DFT results

CrSn(PO4)2 (space group P21/m) | r2SCAN+U | density: 4.04 g/cm3 | energy above the convex hull of competing phases: 95 meV/atom
Ca2Mo3O8 (space group P-1), (01-1) surface | r2SCAN+U+rVV10 | γ_surf: 1.07 J m⁻²
2H-AlCuO2 (space group P63/mmc) | DFT-r2SCAN | net magnetic moment μ: 0.00 Bohr magnetons per atom
ZrTa2N (space group P4/nmm) | DFT-r2SCAN | elongation of the equilibrium morphology: 1 | flatness of the Wulff polyhedron: 1.13 | area fraction of the dominant facet family in the Wulff shape: 31 % | mean specific surface energy of the Wulff polyhedron: 2.276 J m⁻² | formation energy of a 5-nanometer particle: -0.656 eV/atom | sphericity (Wulff construction): 0.91
Ba2ZnMoO6 (space group R-3m) | r2SCAN+U | E_form: -2.54 eV/atom
NbO6SnTa (space group Cm), (001) face | DFT-r2SCAN (remark: may be polar) | γ_surf: 0.37 J m⁻²
As4In2SnZn (space group I-42m) | DFT-r2SCAN | modulus of rigidity: 32 GPa | tensile modulus: 81 GPa
Fe7Mn6 (space group R-3m), (10-11) face | DFT-r2SCAN | electron work function: 4.01 eV
Zr9VO20 (space group P1), (110) surface | r2SCAN+U (remark: may be polar) | γ_surf: 0.93 J m⁻²
CaZnSe2 (space group Pmn21) | r2SCAN+rVV10 | E_form: -1.45 eV/atom
6H-SiC (space group P63mc), B on C's site | r2SCAN, against HSE06's band edges | donor ionisation energy (E_C − E_D): 2.55 eV | acceptor level position above E_v: 1.07 eV
STa6 (space group P-1) | DFT-r2SCAN | volume per atom: 17.5 A^3/atom [observed: volume = 17.26 Å³/atom (diffraction)]
ZrPtSi (space group Pnma), (210) surface | the study of adsorption in HSE06+D4 (starting from r2SCAN's structures) | ΔE_H* (HSE06+D4): -0.59 eV
GaSi31Ti16 (space group C2) | DFT-PBEsol | density: 4.26 g/cm3 | energy above the convex hull of competing phases: 10 meV/atom | D(E_F): 0.40 per eV per atom
CoGe2Hf2 (space group C2/m) | DFT-r2SCAN | density: 11.44 g/cm3 | energy above the convex hull of competing phases: 13 meV/atom | E_coh per atom: 5.68 eV/atom | D(E_F): 0.56 per eV per atom
CoCrPt2 (space group P4/mmm), (111) face | PET-MAD, on structures that it relaxed and DFT didn't (remark: on (111), C next to Cr, H to Cr and Pt) | dissociative adsorption barrier of gas-phase CH4 (MLIP, on MLIP-relaxed structures): 0.22 eV | CH4 dissociation barrier from the adsorbed state, with energies and relaxed structures from a machine-learned interatomic potential: 0.49 eV | transition-state energy for CH4 dissociation (MLIP energies and geometries): 0.22 eV
CaCr2LaO6 (space group Pmn21) | DFT-r2SCAN | net magnetic moment μ: 0.00 Bohr magnetons per atom
rock-salt AsPa | DFT-r2SCAN | E_form: -1.21 eV/atom
Hf2Rh3In2 (space group R3m) | DFT-r2SCAN | E_form: -0.79 eV/atom
BiInS (space group C2/m) | DFT-r2SCAN | electron density-of-states effective mass: 0.27 m0 | hole density-of-states effective mass: 1.22 m0 | average effective mass of holes with the r²SCAN functional: 0.35 m0 | closest approach in energy of the next band to the lowest conduction band in the vicinity of the CBM: 0.73 eV | lightest principal electron mass: 0.11 m0 | m*_e along the heaviest axis: 0.45 m0
AlSe3Si (space group P-31m), (0001) face | DFT-r2SCAN | γ_surf: 0.03 J m⁻²
Cu3SiY2 (space group Pmm2) | DFT-r2SCAN | average vacancy-set energy: 1.51 eV
Ag2KS4Sb (space group I-42m) | r2SCAN+rVV10 | volume per atom: 24.6 A^3/atom [observed: volume = 25.01 Å³/atom (diffraction)]
β-GaS (space group P63/mmc) | optB86b-vdW | density: 3.86 g/cm3 | energy above the convex hull of competing phases: -89 meV/atom [observed: density = 3.86 g/cm³ (hexagonal (lamellar))]
NdNiO3 (space group Pnma) | DFT-r2SCAN | density: 7.56 g/cm3 | energy above the convex hull of competing phases: -68 meV/atom | D(E_F): 0.11 per eV per atom
AgGaSe5Zn3 (space group P1) | DFT-HSE06 | calculated minimum direct energy gap: 2.01 eV | calculated E_g (with SOC): 1.92 eV
orthorhombic B3Ni4, (101) face | DFT-r2SCAN (remark: on the second side of (101), next to Ni) | NH3 dissociation barrier relative to the adsorbed molecule at the r2SCAN level: 1.20 eV | r²SCAN transition state energy for dissociative chemisorption of NH3: -0.069 eV
La2O5Zr (space group Pnma) | DFT-HSE06 | E_form: -3.59 eV/atom
AlNbPd6 (space group P4/mmm), (001) face, slab: large | RPBE | H adsorption energy (RPBE): -0.13 eV | S adsorption energy (RPBE): -1.654 eV | ΔE_H* − ΔE_S* (RPBE): 1.53 eV
Ir3Rh2 (space group I4/mmm) | DFT-r2SCAN | density: 18.55 g/cm3 | energy above the convex hull of competing phases: 11 meV/atom | E_coh per atom: 6.47 eV/atom | D(E_F): 1.09 per eV per atom
AsSe3Tl3 (space group R3m) | DFT-HSE06 | calculated minimum direct energy gap: 1.02 eV [observed: band gap = 1.3 eV]
InNaSn2 (space group P212121), temperature: 300 | DFT-r2SCAN | c-axis κ_lat at 300 K from first-principles Boltzmann transport (r²SCAN): 0.78 W m⁻¹ K⁻¹